Simulation summary

| Crystal | Space group | System | Method | Remark | Result | expt. |
|---|---|---|---|---|---|---|
| BiSbS3 | - | sheet, two layers, turned 180°, S over S | revPBE+D3(BJ) | doubtful | ionization energy 6.0 eV | - |
| MoTe₂ (molybdenum ditelluride) | - | two-dimensional (2D) nanosheet | rev-vdW-DF2 | - | electron affinity 4.0 eV | - |
| trigonal LaCeCu₂Sn₂ | P3̄m1 | 1/1 superlattice | PBEsol | - | volume 23 Å³ per atom | - |
| tetragonal YCu₂SiGe | I4mm | - | PBEsol | - | density of states within about 0.4 eV of the Fermi level 0.223 states/eV per atom | - |
| Ni (nickel) | - | - | PBE | - | volume 11 Å³ per atom | volume = 10.94 Å³/atom (diffraction) |
| CdBr2 | - | sheet, two layers, parallel, Br over a deeper Br | rev-vdW-DF2 | - | lattice constant a 4.004 Å; mean distance to the nearest neighbour 2.801 Å; height between the outermost atoms 9.480 Å; spacing of the two layers' centres 6.316 Å | - |
| tetragonal NiAuMgZn | P4/mmm | 1/1 superlattice | PBE | - | volume 15 Å³ per atom | - |
| YCl | - | sheet, two layers, parallel, Cl over Y | PBE+D3(BJ) | - | work function 4.8 eV | - |